{"compound": "LaFe2C2", "space_group": "Fddd", "system": "(010) surface, 6.4 Å film", "method": "optB88-vdW", "work function Φ [eV]": 3.06}
{"compound": "CaMg5La2", "space_group": "I4/mmm", "system": "(100) surface, 5.0 Å film", "method": "DFT (r2SCAN)", "remark": "doubtful: the cells may differ in a second way, such as a distortion that only some of them made, so their differences needn't come from the stated change", "work function Φ [eV]": 3.06}
{"compound": "Ni3Ti-type TiPt3(0001) surface", "system": "slab thickness = 4.5 Å", "experiment": "TiPt3 (Pm-3m): work function 5.02 eV (single crystal, (111) face, ultraviolet photoelectron spectroscopy)", "method": "DFT (r2SCAN)", "work function Φ [eV]": 5.44}
{"compound": "Ti2Ge(001) surface", "space_group": "#139", "system": "slab thickness = 7.1 Å", "method": "DFT (LDA)", "work function Φ [eV]": 3.82}
{"compound": "Ba3Pd7In2", "system": "(100)-oriented film, thickness ≈ 14 Å, indices referred to the ordered cell, Ga substituted for the outermost In", "method": "DFT (r2SCAN)", "remark": "doubtful: a label or description may not fit the structure that was computed", "work function Φ [eV]": 3.30}
{"compound": "Pt2NiSi4", "space_group": "R-3m", "system": "(11-20) surface, 3.8 Å film", "method": "HISS", "work function Φ [eV]": 5.10}
{"compound": "VMo4Ir5(110) surface", "space_group": "#123", "system": "slab thickness = 5.8 Å", "method": "DFT (PBEsol)", "work function Φ [eV]": 4.80}
{"compound": "La5Ga4Al(101) surface", "space_group": "#123", "system": "slab thickness = 3.6 Å", "method": "DFT (r2SCAN)", "work function Φ [eV]": 3.01}
{"compound": "NbMo2S2Se4", "space_group": "#8", "system": "atomically thin sheet, 2-layer stack", "method": "HSE12s", "work function Φ [eV]": 5.87}
{"compound": "LaScTiIr2(100) surface", "space_group": "#119", "system": "slab thickness = 4.3 Å", "method": "TM", "work function Φ [eV]": 3.09}
{"compound": "TiNbVIr", "system": "(110)-oriented film, about 13 Å thick, with platinum in place of the outermost iridium", "method": "SG4", "work function Φ [eV]": 4.37}
{"compound": "Y2SiS(100) surface", "space_group": "#141", "system": "slab thickness = 11.2 Å", "method": "DFT (r2SCAN)", "work function Φ [eV]": 3.75}
{"compound": "PbNbF6(001) surface", "space_group": "#225", "system": "slab thickness = 8.8 Å", "method": "DFT (r2SCAN)", "work function Φ [eV]": 2.93}
{"compound": "YPdZn(10-10) surface", "space_group": "#189", "system": "slab thickness = 12.5 Å", "method": "DFT (PBEsol)", "work function Φ [eV]": 3.28}
{"compound": "NbMoS2Se2", "space_group": "#12", "system": "atomically thin sheet, 1 layer thick", "method": "HISS", "remark": "doubtful", "work function Φ [eV]": 6.01}
{"compound": "MoFe4(001) surface", "space_group": "#139", "system": "slab thickness = 14.5 Å", "method": "PBEsol+SOC", "work function Φ [eV]": 3.97}
{"compound": "CaHg2(11-20) surface", "space_group": "#191", "system": "slab thickness = 12.2 Å", "method": "hybrid DFT (HSE06)", "work function Φ [eV]": 3.87}
{"compound": "BaSrPdAl(11-20) surface", "space_group": "#160", "system": "slab thickness = 11.0 Å", "method": "HSE03", "work function Φ [eV]": 2.71}
{"compound": "ScMnGe(10-10) surface", "space_group": "#189", "system": "slab thickness = 5.6 Å", "method": "hybrid DFT (HSE06)", "remark": "doubtful", "work function Φ [eV]": 3.32}
{"compound": "Pd5Ni2(100) surface", "space_group": "#139", "system": "slab thickness = 6.7 Å", "method": "DFT (PBEsol)", "work function Φ [eV]": 4.81}
{"compound": "Ga2BAs3(100) surface", "space_group": "#119", "system": "slab thickness = 5.6 Å", "method": "r2SCAN+D3(BJ)", "remark": "doubtful", "work function Φ [eV]": 5.04}
{"compound": "Ba3MnSb2O6(10-10) surface", "space_group": "#164", "system": "slab thickness = 15.0 Å", "method": "DFT (r2SCAN)", "work function Φ [eV]": 3.19}
{"compound": "MoPt3Pd3(0001) surface", "space_group": "#176", "system": "slab thickness = 6.7 Å", "method": "vdW-DF-cx", "work function Φ [eV]": 5.41}
{"compound": "ScIrGa(100) surface", "space_group": "#62", "system": "slab thickness = 6.3 Å", "method": "DFT (PBEsol)", "work function Φ [eV]": 3.23}
{"compound": "Ba2PtPd", "space_group": "P21/m", "system": "(100) surface, 5.7 Å film", "method": "WC", "remark": "doubtful", "work function Φ [eV]": 0.35}
{"compound": "Pb2CdS3(100) surface", "space_group": "#44", "system": "slab thickness = 6.3 Å", "method": "DFT (r2SCAN)", "remark": "doubtful", "work function Φ [eV]": 4.43}
{"compound": "B2 ThSe(110) surface", "system": "slab thickness = 10.2 Å", "method": "DFT (PBEsol)", "work function Φ [eV]": 2.70}
{"compound": "InSbTe2(10-10) surface", "space_group": "#166", "system": "slab thickness = 3.8 Å", "method": "DFT (r2SCAN)", "work function Φ [eV]": 4.81}
{"compound": "ScAgCuIn(110) surface", "space_group": "#216", "system": "slab thickness = 9.2 Å", "method": "r2SCAN+D3(BJ)", "work function Φ [eV]": 4.14}
{"compound": "Ti2MoCu(110) surface", "space_group": "#225", "system": "slab thickness = 4.3 Å", "method": "DFT (r2SCAN)", "work function Φ [eV]": 4.24}
{"compound": "CeCoC2", "space_group": "Cc", "system": "(010) surface, 10.4 Å film", "method": "DFT (PBEsol)", "work function Φ [eV]": 3.12}
{"compound": "Sc3AsS2", "space_group": "P-3m1", "system": "(10-10) surface, 12.9 Å film", "method": "r2SCAN+SOC", "work function Φ [eV]": 3.61}